Task: estimate the r²SCAN+rVV10 result for O6 Os1 Pb2 Sc1 (C2/m).
Answer: volume 13 Å³ per atom

Q: What does r²SCAN+rVV10 give for Bi1 Rb1 Se2 (R-3m)?
A: The volume is 32 Å³ per atom.

Q: What does r²SCAN+rVV10 give for Ca1 H1 Mn1 P1 (P4/nmm)?
A: The volume is 16 Å³ per atom.

Task: estimate the GGA-PBE result for B4 Na2 O7 (P312).
Answer: volume 10 Å³ per atom
In experiments on B4 Na2 O7 (P-1), the volume is 11.34 Å³/atom (298 K, diffraction).

Q: What does r²SCAN+U+rVV10 give for Mn2 O4 Pb1 (P21/m)?
A: The volume is 12 Å³ per atom.

Q: What does r2SCAN meta-GGA give for Ba3 Dy4 O9 (P-62c)?
A: The volume is 17 Å³ per atom.
Experiment gives Ba3 Dy4 O9 (R3) a volume of 17.13 Å³/atom (diffraction).

Q: What does r2SCAN meta-GGA give for Ga1 Ge2 (I41/amd)?
A: The volume is 23 Å³ per atom.

Q: What does r²SCAN+rVV10 give for Ba3 O1 Si1 (Pm-3m)?
A: The volume is 30 Å³ per atom.

Q: What does r²SCAN+rVV10 give for Be2 Cl6 Cr1 (C2/m)?
A: The volume is 22 Å³ per atom.

Task: estimate the r2SCAN meta-GGA result for SrRu3B2 (P6/mmm) (no spin).
Answer: volume 14 Å³ per atom

Task: estimate the r²SCAN+U result for Fe1 Mn2 Mo1 O6 (P1).
Answer: volume 11 Å³ per atom

Task: estimate the GGA-PBE result for Gd2 Mo1 O6 (Ccce).
Answer: volume 14 Å³ per atom

Task: estimate the GGA-PBE result for I1 K1 O6 Ti1 (P312).
Answer: volume 16 Å³ per atom

Q: What does r²SCAN+U+rVV10 give for H2 Mn3 O6 (C2/m)?
A: The volume is 9 Å³ per atom.

Task: estimate the r²SCAN+rVV10 result for Na2MgSnSe4 (P2/c).
Answer: volume 23 Å³ per atom

Q: What does r²SCAN+rVV10 give for Br5 Rb1 Sn2 (I4/mcm)?
A: The volume is 32 Å³ per atom.